Simulation summary

Crystal; Symmetry; measured; Functional; Volume [Å³/atom]
PaLi3O4; I4/mmm; -; DFT-r2SCAN; 10.7
Pd4Mn; I4/m; -; DFT-r2SCAN; 14.9
iron iodine boracite; R3c; Fe3B7O13I (F-43c): volume 9.52 Å³/atom (diffraction); r²SCAN+U; 9.6
tetragonal scheelite bismuth vanadate; I41/a; BiVO4 (Pbcn): volume 13.51 Å³/atom (diffraction); DFT-r2SCAN; 12.7